Crystal, Symmetry, Case, Functional, Remark, Result, observed
Al2SSe2, I41md, "Te incorporated on the S sublattice, 1 in 6", r²SCAN, -, energy of substitution 0.98 eV, -
Sn3Ge3Si8, R3m, "neutral Sn vacancy (site 1 of 3), 42-atom cell, from the pure elements", PET-OMat-S (machine-learned potential), doubtful: a label or description may not fit the structure that was computed, energy of formation 1.80 eV, -
AlB2N3, Pm, "C incorporated on the N sublattice (site 4 of 6), 1 in 36", r2SCAN+D3(BJ)-ATM, doubtful: the cell isn't fully relaxed, energy of substitution 3.73 eV, -
LiTaO3, Cmcm, -, MACE-MPA-0+D3(BJ) (machine-learned potential), -, cell volume per atom 14.3 Å³/atom, LiTaO3 (R3c): volume = 10.56 Å³/atom (diffraction)
SnGe5, P-3m1, "neutral Sn vacancy, 36-atom cell, Ge-rich", GGA-PBEsol, -, energy of formation 0.16 eV, -
K3F2Br(100), Immm, 12.8 Å film, HSE, -, ionization potential (IP) 5.79 eV, -
SnGe4C, Cm, "(010) surface, 7.6 Å film", HSE, -, calculated minimum direct energy gap 0.771 eV, -
Ag2S(001), P212121, 10.6 Å film, r2SCAN+D4, -, CBM depth below vacuum 5.13 eV, Ag2S (P21/c): electron affinity = 3.66 eV
RuAsSe(001), P21/c, 11.3 Å film, HSE, doubtful, electron work function 4.97 eV, -
YB6, Pm-3m, "Nb incorporated on the Y sublattice, 1 in 8", GGA-PBEsol, -, energy of substitution 3.93 eV, -
NaGaBr4, Pnma, "S incorporated on the Br sublattice (site 1 of 3), 1 in 16", GGA-PBEsol, -, net spin magnetic moment per cell 1 μB; largest local magnetic moment (spin contribution) 0.562 μB, -
La3Ga3Al8, Immm, "Zn incorporated on the Ga sublattice (12-fold site), 1 in 9", HSE, -, electronic DOS in a window of about ±0.4 eV centered on the Fermi energy 0.265 states/eV per atom, -
BaGeAs2O8, C2/m, -, HSE, -, lattice parameter a 8.187 Å; lattice parameter b 5.315 Å; c lattice constant 7.839 Å, -
SrFe2OS2, Pmmn, "Ga incorporated on the Fe sublattice, 25% Ga", r²SCAN, not the ground state, spin polarisation of the electronic states near the Fermi level -99.69 %; net spin magnetic moment per cell 11 μB; largest local magnetic moment (spin contribution) 3.292 μB, -
Ga4Al2AsSb5, P3m1, "Sn incorporated on the Sb sublattice (site 3 of 5), 1 in 20", GGA-PBEsol, "doubtful: the moment doesn't fit the electron count, so bands are partly filled on this k-mesh", net spin magnetic moment per cell 0.555 μB; largest local magnetic moment (spin contribution) 0.061 μB, -
Ta2Ru5Al3, P-1, "Si incorporated on the Al sublattice (site 1 of 2), 1 in 9", r²SCAN, -, lattice parameter a 4.318 Å; lattice parameter b 5.279 Å; c lattice constant 6.833 Å; average bond length at the dopant site (8 nearest neighbors) 2.601 Å; relative change in volume per atom -0.469 %, -
In8Te4Se3S, P3m1, -, r2SCAN+D3(BJ), -, lattice parameter a 4.162 Å; c lattice constant 34.35 Å, -
Au6In2Sn(010), C2/m, 8.0 Å film, HSE, doubtful: it includes the strain energy of another functional's geometry, surface energy γ 0.29 J/m², -
NaScP2S6, Fdd2, "Hf incorporated on the Sc sublattice, 1 in 4", r²SCAN, -, net spin magnetic moment per cell 1 μB; largest local magnetic moment (spin contribution) 0.365 μB, -
ZrCuGa(010), Pnma, 8.3 Å film, r2SCAN+rVV10, -, electron work function 4.40 eV, -
K2PtIBr3, Amm2, -, GGA-PBEsol, -, mean I NN distance 2.573 Å, -
Cs2GeCl5Br(100), I4mm, 3.7 Å film, HISS, -, CBM depth below vacuum 3.63 eV, -
In3AlAs2Sb2, Cm, "Sn incorporated on the Sb sublattice (site 3 of 4), 1 in 8", GGA-PBEsol, -, calculated HOMO-LUMO energy gap ΔE_HL 0.000 eV, -
LaNi3Cu2, P6/mmm, "neutral Cu vacancy, 36-atom cell", r2SCAN+SOC, -, electronic DOS in a window of about ±0.4 eV centered on the Fermi energy 0.664 states/eV per atom, -
NbMo2, P-3m1, -, OFR2, -, calculated VBM–CBM gap 0.00 eV, -
CaAgGe2, -, "(010) film, about 8 Å thick (on the ordered crystal's own axes)", HSE, -, calculated VBM–CBM gap 0.00 eV, -
Ni4Cu3Al, Pmm2, -, LDA, -, electronic DOS in a window of about ±0.4 eV centered on the Fermi energy 0.796 states/eV per atom, -
La3PdPt3Ga4, Imm2, -, PET-MAD-S 1.6 (machine-learned potential), -, cell volume per atom 21.4 Å³/atom, -
MnIr5, Cmmm, -, r²SCAN, doubtful: it includes the strain energy of another functional's geometry, heat of formation -0.14 eV per atom, -
Mg2NbRh4In, P4/mmm, "neutral Nb vacancy, 32-atom cell, from the pure elements", GGA-PBEsol, -, energy of formation 3.42 eV, -
HfTa3Mn8, P3m1, -, r2SCAN+rVV10, "doubtful: the cells may be in different spin or electronic states, so their differences needn't come from the stated change", electronic DOS in a window of about ±0.4 eV centered on the Fermi energy 0.891 states/eV per atom; spin polarisation of the electronic states near the Fermi level -2.98 %, -
La3CuSnS7, P63, -, HSE, -, calculated largest spacing between adjacent energy levels near the Fermi level 2.875 eV; calculated HOMO-LUMO energy gap ΔE_HL 2.875 eV, -